DFT results

When ScGeO2N [P63/mmc] is calculated with hybrid DFT (HSE06), the magnetic moment per atom is 0.0 μ_B/atom.
When Ru3Ir5P4 [P-43m] is calculated with DFT (r2SCAN), the magnetic moment per atom is 0.0 μ_B/atom.
We ran DFT (r2SCAN) on Zr2CoNi [Fm-3m] and found that its magnetic moment per atom is 0.0 μ_B/atom.
We ran DFT (r2SCAN) on BiCu3S3 [R3m] and found that its magnetic moment per atom is 0.0 μ_B/atom.
When LaSF [P4/nmm] is calculated with r2SCAN+rVV10, the magnetic moment per atom is 0.0 μ_B/atom.
We ran DFT (r2SCAN) on LaAlI [R-3m] (remark: the magnetic order is undecided) and found that its magnetic moment per atom is 0.1 μ_B/atom.
We ran DFT (r2SCAN) on GdNiAl4Ge2 [R-3m] (remark: the magnetic order is undecided) and found that its magnetic moment per atom is 0.0 μ_B/atom. As measured, it has a saturation moment per atom of 0.8413 μB (polycrystal, in a saturating field, 3 K, VSM magnetisation at 80 kOe).
When BaCu5S4 [I-4m2] is calculated with DFT (r2SCAN), the magnetic moment per atom is 0.0 μ_B/atom.
When RbBaPt4 [F-43m] is calculated with r2SCAN+rVV10, the magnetic moment per atom is 0.0 μ_B/atom.
We ran r2SCAN+rVV10 on Ag9GaS6 [P213] and found that its magnetic moment per atom is 0.0 μ_B/atom.
When Rh5AuBe4 [P4/mmm] is calculated with DFT (r2SCAN), the magnetic moment per atom is 0.0 μ_B/atom.
We ran DFT (r2SCAN) on LaGdAc2O6 [Pm] and found that its magnetic moment per atom is 0.0 μ_B/atom.
When Y2Ru2Al [Immm] is calculated with DFT (r2SCAN), the magnetic moment per atom is 0.0 μ_B/atom.
We ran r2SCAN+rVV10 on AuSbTe [C2/c] and found that its magnetic moment per atom is 0.0 μ_B/atom.
We ran r2SCAN+rVV10 on Ba2CuO2Cl [R-3m] and found that its magnetic moment per atom is 0.0 μ_B/atom.
We ran DFT (PBEsol) on Y2Ir2Al [Immm] and found that its magnetic moment per atom is 0.0 μ_B/atom.
When KBaBe3P3 [P4/nmm] is calculated with r2SCAN+rVV10, the magnetic moment per atom is 0.0 μ_B/atom.
When ErPdGa2 [Cmcm] is calculated with DFT (r2SCAN) (remark: 4f moments left out), the magnetic moment per atom is 0.0 μ_B/atom.
When Li2Nb8Rh7Pt2 [I4/mmm] is calculated with DFT (r2SCAN), the magnetic moment per atom is 0.0 μ_B/atom.
When Y2O2Se [P-3m1] is calculated with DFT (r2SCAN), the magnetic moment per atom is 0.0 μ_B/atom.
When CaCo2O4 [P21/m] is calculated with DFT (r2SCAN), the magnetic moment per atom is 0.0 μ_B/atom.
We ran DFT (PBEsol) on eta-MgZn2 [P63/mmc] and found that its magnetic moment per atom is 0.0 μ_B/atom.
We ran DFT (r2SCAN) on B2 cobalt aluminide and found that its magnetic moment per atom is 0.0 μ_B/atom.
We ran DFT (r2SCAN) on LuNiGa2 [Cmcm] and found that its magnetic moment per atom is 0.0 μ_B/atom.
We ran DFT (r2SCAN) on Ba2OTe [P4/nmm] and found that its magnetic moment per atom is 0.0 μ_B/atom.
When rubidium triiodide [Pnma] is calculated with r2SCAN+rVV10, the magnetic moment per atom is 0.0 μ_B/atom.
We ran r2SCAN+rVV10 on Tl2Zn3Ga4S12 [I-4] and found that its magnetic moment per atom is 0.0 μ_B/atom.
We ran r2SCAN+rVV10 on indium zinc sulfide [I-4] and found that its magnetic moment per atom is 0.0 μ_B/atom.
We ran r2SCAN+rVV10 on Nb3TeCl7 [P3m1] and found that its magnetic moment per atom is 0.0 μ_B/atom.
We ran DFT (r2SCAN) on Ni2NbSn [Fm-3m] and found that its magnetic moment per atom is 0.0 μ_B/atom.
When Cs2PdPt2S4 [Fmmm] is calculated with DFT (r2SCAN), the magnetic moment per atom is 0.0 μ_B/atom.
We ran r2SCAN+rVV10 on K2Li6Pd [R-3m] and found that its magnetic moment per atom is 0.0 μ_B/atom.